First-principles data

According to mBEEF, orthorhombic ScHfNO2 (I2_12_12_1) has a harmonic mean of the directional hole effective masses of 0.952 m₀.
According to r2SCAN, Ta7Ni (I4/mmm) has a mass density of 16.08 g/cc, an average nearest-neighbor distance of 2.791 Å, an a of 4.555 Å, a lattice constant c of 13.20 Å and an average of the 8 shortest interatomic distances from the Ni site of 2.785 Å.
According to SevenNet-0 (machine-learned potential), tetragonal yttrium orthotantalate (P-4m2) has an atomic volume of 11.6 Å³ per atom. In the lab, YTaO4 (P2/c) shows a volume of 12.22 Å³/atom (diffraction).
According to rev-vdW-DF2, cubic TaNbWMo (F-43m) has a computed VBM–CBM gap of 0.00 eV.
According to PBEsol, monoclinic SnHg5SeTe5 (Pm) has a density of states within about 0.4 eV of the Fermi energy of 0.390 states/eV per atom.
According to HISS, trigonal SrBa3Au4 (P3m1) (same cell size and shape as SrCa3Au4) has a density of states within about 0.2 eV of the Fermi energy of 0.507 states/eV per atom.
According to evGW0@r²SCAN, YScO3 (Pnma) has an energy at which optical absorption first reaches 10 per micrometre of 7.568 eV, a 589 nm reflectivity of 10.23 %, a n at 589 nm of 1.940, an optical extinction coefficient at a wavelength of 589 nm of 0.000, a n at 193 nm of 2.293 and an optical extinction coefficient at a wavelength of 193 nm of 0.000.
At the PET-OMAD-S (machine-learned potential) level, orthorhombic Ta6W5Nb (Immm) (biaxially strained by -1.5% in the (001) plane) shows a strain energy per atom of 5.662 meV/atom and a mean in-plane stress σ∥ (positive = tensile) of -3.783 GPa.
At the r2SCAN level, orthorhombic V5Ir (Cmmm) shows an atomic volume of 13.3 Å³ per atom.
According to PBEsol+D3(BJ), orthorhombic CdHgZn2S4 (Aem2) (remark: doubtful: it includes the strain energy of another functional's geometry) has a ΔE relative to the I-4 configuration of 4.311 meV/atom.
At the HSE06 level, trigonal Sc3UCo6Ge2 (P3m1) (biaxially strained by +3% in the (0001) plane) shows a computed VBM–CBM gap of 0.00 eV.
At the HSE06+D3(BJ) level, monoclinic C2H6Hg (P2_1/c) shows a computed VBM–CBM gap of 5.36 eV.